Simulation summary

In experiments on unstrained BaS (Fm-3m), the highest zone-centre phonon is 150 cm⁻¹ (infrared reflection TO mode).
Q: What does AM05 give for rock-salt barium sulfide (space group No. 225) (under uniaxial strain of +2% in the [110] direction, other dimensions fixed) (remark: without LO-TO splitting)?
A: The ω_max(Γ) is 153 cm⁻¹.

Task: estimate the MACE-MPA-0 (machine-learned potential) result for YLuAl₂O₆ (space group No. 164) (-2.4% isotropic strain within the (0001) plane) (remark: without LO-TO splitting).
Answer: ω_max(Γ) 790 cm⁻¹

Q: What does DFT-PBEsol give for Ge₃C (space group No. 115) (remark: without LO-TO splitting)?
A: The ω_max(Γ) is 581 cm⁻¹.

Task: estimate the SevenNet-0 (machine-learned potential) result for Ag₂In₃ (space group No. 12) (remark: without LO-TO splitting).
Answer: ω_max(Γ) 127 cm⁻¹

Task: estimate the GFN1-xTB (tight binding) result for InGa₂As₃ (space group No. 44) (-0.5% isotropic strain within the (010) plane) (remark: without LO-TO splitting).
Answer: ω_max(Γ) 255 cm⁻¹

Task: estimate the MACE-MPA-0 (machine-learned potential) result for WC-type zirconium monotelluride (-0.75% isotropic strain within the (0001) plane) (remark: without LO-TO splitting).
Answer: ω_max(Γ) 195 cm⁻¹

Task: estimate the GFN1-xTB (tight binding) result for Sn6GeSi3 (space group Cm) (remark: without LO-TO splitting).
Answer: ω_max(Γ) 442 cm⁻¹

Task: estimate the PET-OMAD-S (machine-learned potential) result for a sheet of InI (+1% uniaxial strain in its plane, at right angles to a shortest lattice vector) (remark: without LO-TO splitting).
Answer: ω_max(Γ) 101 cm⁻¹

Q: What does DFT-PBE give for ordered Ta₀.₅Nb₀.₅P (space group No. 44) (remark: without LO-TO splitting)?
A: The ω_max(Γ) is 391 cm⁻¹.

Measurements on Y2O3 (Ia-3) find a highest zone-centre phonon of 592 cm⁻¹ (powder, Raman).
Task: estimate the DFT (r2SCAN) result for yttrium oxide (Y₂O₃) (space group No. 160) (remark: without LO-TO splitting).
Answer: ω_max(Γ) 580 cm⁻¹

Q: What does vdW-DF-cx give for MgLu (space group Pm-3m) (remark: without LO-TO splitting)?
A: The ω_max(Γ) is 230 cm⁻¹.

Q: What does PET-OMat-S (machine-learned potential) give for In₃Ga₃Al₂P₈ (space group No. 156) (remark: without LO-TO splitting)?
A: The ω_max(Γ) is 438 cm⁻¹.

Q: What does DFT-PBEsol give for ordered AlAs₀.₅Sb₀.₅ (space group No. 156) (remark: without LO-TO splitting)?
A: The ω_max(Γ) is 354 cm⁻¹.

Task: estimate the DFT (r2SCAN) result for WNi (space group No. 123) (+0.8% isotropic strain within the (001) plane) (remark: without LO-TO splitting).
Answer: ω_max(Γ) 218 cm⁻¹

Q: What does PET-MAD-S 1.6+D3(BJ) (machine-learned potential) give for BeZn₃S₄ (space group No. 156) (remark: without LO-TO splitting)?
A: The ω_max(Γ) is 609 cm⁻¹.

Task: estimate the DFT-PBE result for MgCdSn₂O₆ (space group No. 146) (remark: without LO-TO splitting).
Answer: ω_max(Γ) 589 cm⁻¹

As measured, CdS (F-43m) has a highest zone-centre phonon of 246 cm⁻¹ (film, 4.1 nm, 100 K, in situ resonant Raman).
Q: What does revPBE+D3 give for zinc-blende cadmium sulfide (space group No. 216) (+1.5% uniaxial strain parallel to [111]) (remark: without LO-TO splitting)?
A: The ω_max(Γ) is 248 cm⁻¹.

When unstrained GaSe (ε, P-6m2) is measured, the highest zone-centre phonon is 308 cm⁻¹ (298 K, A1' mode, Raman).
Q: What does PBE+D3(BJ) give for gallium selenide (GaSe) (space group No. 194) (lattice fixed to that of GaTe) (remark: without LO-TO splitting)?
A: The ω_max(Γ) is 265 cm⁻¹.

Q: What does DFT (LDA) give for tetragonal platinum(II) sulfide (+5.4% shear deformation between [110] and [001]) (remark: without LO-TO splitting)?
A: The ω_max(Γ) is 483 cm⁻¹.

Task: estimate the DFT-PBE result for KYF4 (space group R-3m) (+1.5% shear strain between [0001] and [1-100]) (remark: without LO-TO splitting).
Answer: ω_max(Γ) 436 cm⁻¹

Task: estimate the DFT-PBEsol result for Mo6PtAl (space group Pm-3) (remark: without LO-TO splitting).
Answer: ω_max(Γ) 338 cm⁻¹

In the lab, AlN (F-43m) shows a highest zone-centre phonon of 646 cm⁻¹ (film, infrared spectroscopic ellipsometry).
Task: estimate the PET-OMat-S (machine-learned potential) result for wurtzite aluminum nitride (-1% uniaxial strain parallel to [0001]) (remark: without LO-TO splitting).
Answer: ω_max(Γ) 715 cm⁻¹

Task: estimate the Tersoff (force field) result for Si5Ge3 (space group P-43m) (at 0.5 GPa) (remark: without LO-TO splitting).
Answer: ω_max(Γ) 501 cm⁻¹

Task: estimate the DFT (r2SCAN) result for ThCN (space group No. 12) (+2% (100) biaxial strain, out-of-plane dimension fixed) (remark: without LO-TO splitting).
Answer: ω_max(Γ) 1881 cm⁻¹